Calculated properties

| formula | symmetry | system | functional | remark | result | experiment |
|---|---|---|---|---|---|---|
| Hf2PtSe3STe2 | Cm | +3% biaxial strain in the (001) plane, other dimensions held | r²SCAN+D3(BJ) | - | lowest zone-center optical phonon frequency (negative if imaginary) 45.84 1/cm | - |
| thortveitite (Sc2Si2O7) | C2/m | - | PET-OMAD-S (machine-learned potential) | - | average volume per atom 11.5 Å³ per atom | volume 11.47 Å³/atom (diffraction) |
| La2GaSi2 | P4/mbm | - | r2SCAN | - | calculated electronic band gap 0.00 eV | - |
| PbBi2SnO6 | R3 | - | MACE-MPA-0 (machine-learned potential) | without LO-TO splitting | highest-frequency Γ mode without LO–TO splitting 503 1/cm | - |
| RbLi2Sb | R-3m | - | PBEsol | without LO-TO splitting | highest-frequency Γ mode without LO–TO splitting 387 1/cm | - |
| BiSb3Se6 | Pm | - | HSE06+D3(BJ) | doubtful: the gap is so narrow that the bands may be inverted | hole eff. mass (directional harmonic avg.) 0.131 m_0 | - |
| Ta2O5 | Pmmn | lattice parameters set to V2O5 values | HSE06+D3(BJ) | - | calculated electronic band gap 4.21 eV | unstrained Ta2O5 (phase not stated): band gap 4.0 eV (approximate) |
| K4SiGeP4 | I222 | +1% uniaxial strain along [001] | r2SCAN | - | cell parameter a 6.215 angstrom; lattice parameter b 6.844 angstrom; c lattice constant 13.15 angstrom; crystallographic density D_x 2.263 g/cm^3; average nearest-neighbor distance 2.713 angstrom; distance from germanium to the closest atom in its first coordination shell 2.348 angstrom | - |